Calculated properties

| compound | symmetry | case | functional | computed bandgap [eV] | experimental value |
|---|---|---|---|---|---|
| trigonal ordered MoS<sub>1.5</sub>Se<sub>0.5</sub> | P3m1 | uniaxial [11-20] strain of +3.6%, laterally clamped | DFT (PBE) | 0.5 | MoS1.5Se0.5 (alloy, P63/mmc): optical gap 1.79 eV (1 layer, photoluminescence) |
| cubic perovskite CsCaBr3 | Pm-3m | - | hybrid DFT (HSE06) | 5.6 | - |
| orthorhombic ZnCdSeTe | Pmm2 | - | HSEsol | 1.5 | - |
| trigonal Hf<sub>2</sub>SnS<sub>6</sub> | P-3m1 | - | PBE+D3(BJ) | 0.9 | - |